First-principles data

Formula	Symmetry	Case	Functional	Remark	Result	measured
CsCl-type AgSc	-	-	PBE+SOC	-	density of states within about 0.2 eV of the Fermi energy 0.838 states/eV per atom; mean carrier speed at the Fermi energy 4.377 10⁵ m/s	-
AgAsSe$_{2}$	R$\bar{3}$m	at 1.5 gigapascals	DFT (PBE)	-	density of states within about 0.2 eV of the Fermi energy 0.112 states/eV per atom	-
Mg2Zn2SSe3	P3m1	-1% biaxial strain in the (0001) plane	PBE0@PBE	-	theoretical band gap 3.66 eV	-
trigonal yttrium oxysulfide	-	-1% biaxial strain parallel to (11$\bar{2}$0)	DFT (PBEsol)	-	CBM effective mass 0.65 m_e	-
Ni$_{3}$CoHf$_{2}$Si$_{4}$	C222	-	SevenNet-l3i5 (machine-learned potential)	without LO-TO splitting	maximum zone-center phonon frequency (no LO-TO splitting) 496 1/cm	-
ordered AuGa$_{0.5}$Al$_{1.5}$	Pmmm	-	PBE+D3(BJ)	-	V/N 18.6 Å³/atom	-
Sr2RuFeO6	I4/mmm	-	DFT (r2SCAN)	-	maximum local spin moment 4.060 μ_B	-
In$_{2}$NAs	Pmm2	-	PET-OMAD-S+D3(BJ) (machine-learned potential)	-	formation energy 0.06 eV atom⁻¹	-
AgPdAl2	Fm-3m	-	DFT (PBE)	-	density of states within about 0.2 eV of the Fermi energy 0.211 states/eV per atom; mean carrier speed at the Fermi energy 12.46 10⁵ m/s; G$_{VRH}$ 35.38 GPa; Young's modulus E in the Hill approximation 97.10 GPa; elastic stiffness c11 144.1 GPa; elastic stiffness c12 117.9 GPa	-
barium iron niobate (Ba$_{2}$FeNbO$_{6}$)	P4/mmm	+1.6% biaxial strain parallel to (001)	DFT (PBEsol)	-	ε$_{zz}$ (z normal to the (001) plane) -1.528 %	-
In$_{3}$PSb$_{2}$	Cmmm	-	SCAN	doubtful: the cell's symmetry or starting geometry may have kept it from a lower structure	density of states within about 0.4 eV of the Fermi energy 0.540 states/eV per atom	-
Ga$_{2}$AgAu	Fm$\bar{3}$m	-	DFT (PBE)	without LO-TO splitting	maximum zone-center phonon frequency (no LO-TO splitting) 104 1/cm	-
TlI-type AgCl	Cmcm	-	rev-vdW-DF2	-	V/N 20.1 Å³/atom	AgCl (Fm-3m): volume 21.33 Å³/atom (diffraction)
NiRu$_{2}$	C2/m	-	DFT (PBE)	doubtful: it includes the strain energy of another functional's geometry	formation energy 0.11 eV atom⁻¹	-
wurtzite GaAs	P63mc	-	DFT (PBE)	-	lowest ω$_{opt}$(Γ) (< 0 if imaginary) 55.73 1/cm	-
tantalum pentoxide (Ta$_{2}$O$_{5}$)	Cmmm	-	DFT (PBE)	-	theoretical band gap 2.26 eV	Ta2O5 (phase not stated): band gap 4.0 eV (approximate)